Simulation summary

Crystal	Space group	Case	Functional	Result	observed
rhombohedral Sc3InAlN5	No. 160	-	HSE	calculated minimum direct band gap 2.848 eV	-
LiLuOS	P4/nmm	-	GGA-PBEsol	calculated minimum direct band gap 2.745 eV	-
AlGaSnI6	R3	+0.5% uniaxial strain along [1-100]	HSE06+D3(BJ)	calculated minimum direct band gap 2.842 eV; strain energy per atom 0.062 meV atom⁻¹; tension-positive uniaxial stress 0.100 GPa	-
monoclinic BiSb3Se6	No. 6	-	B1WC	calculated minimum direct band gap 0.551 eV	-
LaSc3O6	R-3	on the lattice of YSc3O6	r²SCAN	calculated minimum direct band gap 4.705 eV	-
trigonal Sc2O2Se	No. 164	-	HSE	calculated minimum direct band gap 2.973 eV	-
trigonal Sr2CaO3	No. 164	under biaxial strain of -0.5% in the (0001) plane	PBEsol+D3	calculated minimum direct band gap 3.474 eV	-
tetragonal PbSiS4	No. 82	-	GLLB-SC	calculated minimum direct band gap 2.131 eV	-
monoclinic NaLa2CsTe4	No. 10	in the unit cell of NaLa2TlTe4	HSE	calculated minimum direct band gap 2.058 eV	-
orthorhombic BaSrHgP2	No. 36	-	HSE	calculated minimum direct band gap 1.028 eV	-
SnPbS2	Pm	-	HSE	calculated minimum direct band gap 1.553 eV	-
monoclinic AlNbO4	No. 14	-	HSE	calculated minimum direct band gap 3.243 eV	-
Zn2CdHgS3Se	Amm2	-	GGA-PBEsol	calculated minimum direct band gap 0.530 eV	-
MgCd2BeSe4	Pm	on the lattice of MgCd2BeS4	HLE17	calculated minimum direct band gap 2.573 eV	-
monoclinic ScBi3Se4Te2	No. 8	-	HSE06+D3(BJ)	calculated minimum direct band gap 1.244 eV	-
In2GaAl2As5	I-4m2	on the lattice of In2GaAl2P5	optB86b-vdW	calculated minimum direct band gap 1.065 eV	-
cubic Sr2AlNbO6	No. 225	-	LC-ωPBE	calculated minimum direct band gap 10.11 eV	-
orthorhombic RbAuSe	No. 63	-	GGA-PBEsol	calculated minimum direct band gap 1.948 eV	-
tetragonal Al4PAs3	No. 115	+3% biaxial strain parallel to (001), zero out-of-plane strain	r²SCAN	calculated minimum direct band gap 1.722 eV	-
KCdSbBrCl5	P1	-	HSE	calculated minimum direct band gap 4.226 eV	-
cubic ZnTe	No. 216	-	GW (G₀W₀@PBEsol)	calculated minimum direct band gap 2.142 eV	band gap = 2.3 eV (300 K)
CdI2-type HfSe2	-	uniaxially strained by +1% along [0001]	HSE06+D3(BJ)	calculated minimum direct band gap 2.243 eV	unstrained HfSe2 (1T, P-3m1): smallest direct gap = 2.02 eV (reflectivity)
rhombohedral Mg2NH	No. 166	-	HSE	calculated minimum direct band gap 3.210 eV	-
tetragonal Na2PoI6	No. 87	-	MVS	calculated minimum direct band gap 2.744 eV	-